First-principles data

compound & space group & system & observed & theory & remark & result \\
\hline
MgSn3S4 & R-3m, rhombohedral & - & - & DFT-PBEsol & - & V/N 22.3 Å^3/atom \\
RuPtAl & Cmcm, orthorhombic & - & - & MACE-MPA-0 (machine-learned potential) & - & formation energy -0.48 eV atom⁻¹ \\
LaY4ScO9 & Cm, monoclinic & - & - & DFT-PBEsol & - & formation energy -3.58 eV atom⁻¹ \\
C6N6S3 & P2_1/m, monoclinic & - & - & rVV10 & - & theoretical bandgap 1.11 eV \\
Y2CoMoO6 & R-3, rhombohedral & - & - & WC & not the ground state; doubtful: it includes the strain energy of another functional's geometry & formation energy -2.55 eV atom⁻¹ \\
VSn2Se6 & P-31m & - & - & DFT-r2SCAN & not the ground state; doubtful: it includes the strain energy of another functional's geometry & formation energy -0.48 eV atom⁻¹ \\
C8H20Cl4Se2Sn & P2_1/c, monoclinic & pressurized to 1 GPa & C8H20Cl4Se2Sn (P21/c) at ambient pressure: volume 11.92 Å³/atom (120 K, diffraction) & rVV10 & - & V/N 11.0 Å^3/atom \\
AgAu3Ga4O8 & R-3m, rhombohedral & - & - & GW (G0W0@r²SCAN) & - & theoretical bandgap 1.31 eV \\